Simulation summary

At the r²SCAN level, monoclinic ordered LaP₀.₂₅As₀.₂₅Sb₀.₅ (No. 10) (uniaxially strained by -0.5% along [001]) (remark: without LO-TO splitting) shows a highest zone-center phonon of 205 cm-1. According to r²SCAN, tetragonal HfO₂ (ε_biax = +1.2% in the (100) plane) has a volume of 11.3 Å³/atom. Experiment gives unstrained HfO2 (P21/c) a volume of 11.53 Å³/atom (diffraction). At the HSE06 level, orthorhombic BaCaMgTe₃ (No. 63) (ε_biax = +3% in the (100) plane) shows a calculated smallest direct gap of 2.489 eV. At the AK13 level, tetragonal CdCs₂O₄Zr (No. 82) shows a mean electronic relative permittivity of 3.054, a long-wavelength refractive index (mean over directions) of 1.747 and a birefringence (extraordinary less ordinary index) of -0.049.